DFT results

According to DFT (PBE), BeIn2S4 [Fd-3m] has a theoretical E_gap of 1.31 eV.
According to r2SCAN meta-GGA, Cs3 I1 O3 Th1 [P6_3/m, No. 176] has a theoretical E_gap of 2.30 eV.
According to HSE06 hybrid DFT, Li3 Nb1 Se4 [P-43m, No. 215] has a theoretical E_gap of 3.12 eV.
At the HSE06 hybrid DFT level, Cu1 F6 Sn1 [P-1, No. 2] shows a theoretical E_gap of 4.45 eV.
At the r2SCAN meta-GGA level, B6 Co21 Sb2 [Fm-3m, No. 225] shows a theoretical E_gap of 0.00 eV.
According to HSE06 hybrid DFT, Cl7 O8 Ta5 [Cmmm, No. 65] has a theoretical E_gap of 1.79 eV.
At the r2SCAN+rVV10 level, Bi2 Sr1 Zn1 [I4/mmm, No. 139] shows a theoretical E_gap of 0.00 eV.
At the HSEsol level, Be3 Cd1 S4 [P-43m, No. 215] shows a theoretical E_gap of 4.02 eV.
According to PBE0, Cd1 Cl1 F1 [P4/nmm, No. 129] has a theoretical E_gap of 4.62 eV.
According to HSE06 hybrid DFT, TlReF6 [R-3m] has a theoretical E_gap of 1.84 eV.
According to HSE06 hybrid DFT, Cs2AgTcCl6 [Fm-3m] has a theoretical E_gap of 1.65 eV.
At the HSE06 hybrid DFT level, magnesium selenate (MgSeO4) [Cmcm, No. 63] shows a theoretical E_gap of 5.34 eV.
At the HSE06 hybrid DFT level, Ag1 Lu1 Se2 [P2_12_12_1, No. 19] shows a theoretical E_gap of 2.08 eV.
At the r2SCAN meta-GGA level, K2NiSb2 [Cmmm] shows a theoretical E_gap of 0.00 eV.
According to GW (G₀W₀@r2SCAN), tungsten tetrabromide oxide (WOBr4) [I4, No. 79] has a theoretical E_gap of 2.20 eV.
At the HSE06 hybrid DFT level, KPaO3 [Pm-3m] shows a theoretical E_gap of 5.02 eV.
According to DD-RSH-CAM with spin-orbit coupling, Sb2O3 [Fd-3m] has a theoretical E_gap of 5.16 eV. When Sb2O3 (Fd-3m) is measured, the band gap is 4.2 eV (senarmontite).
According to r2SCAN meta-GGA, Ag1 Cu1 N2 O4 [C2/m, No. 12] has a theoretical E_gap of 0.62 eV.
According to r2SCAN meta-GGA, Lu2 O5 S1 [Cc, No. 9] has a theoretical E_gap of 4.38 eV.
At the HSEsol level, Rb2 S3 Te1 Zn3 [P2_1/c, No. 14] shows a theoretical E_gap of 3.36 eV.
According to r2SCAN+rVV10, As3 Rb1 Zn4 [P6_3/mmc, No. 194] has a theoretical E_gap of 0.29 eV. Experimentally, As3 Rb1 Zn4 (P4/mmm) has a band gap of 0.58 eV (polycrystal, Arrhenius fit of intrinsic resistivity above 595 K).
According to r2SCANh, Cs2 Ge3 O9 Ti1 [P6_3/m, No. 176] has a theoretical E_gap of 4.64 eV.
According to HSE06 hybrid DFT, Ba1 N4 Na2 Si2 [C2, No. 5] has a theoretical E_gap of 3.21 eV.
At the HSE06 hybrid DFT level, As2 Os3 P4 [Pmn2_1, No. 31] shows a theoretical E_gap of 1.36 eV.
At the r2SCAN meta-GGA level, Eu1 O5 Si1 Zr1 [C2/c, No. 15] shows a theoretical E_gap of 0.55 eV.
At the DD-r2SCANH with spin-orbit coupling level, rubidium iodate (RbIO3) [R3m, No. 160] shows a theoretical E_gap of 4.72 eV. In experiments on it, the band gap is 4.0 eV (powder).
According to r2SCAN+U, F4 Li2 Mn3 O2 [C2, No. 5] has a theoretical E_gap of 1.89 eV.
At the HSE06 hybrid DFT level, Ag1 F6 Ga1 Tl2 [C2/m, No. 12] shows a theoretical E_gap of 4.67 eV.
At the HSE06 hybrid DFT level, Au1 Rb2 Sb1 [Cmcm, No. 63] shows a theoretical E_gap of 1.67 eV.
At the an optimally tuned hybrid level, lithium beryllium phosphate (LiBePO4) [I-4, No. 82] shows a theoretical E_gap of 10.85 eV.
At the HSE06 hybrid DFT level, Ac2 O2 Te1 [I4/mmm, No. 139] shows a theoretical E_gap of 2.94 eV.
At the r2SCAN+U level, Cl1 F1 Mn1 [P2_1/c, No. 14] shows a theoretical E_gap of 4.41 eV.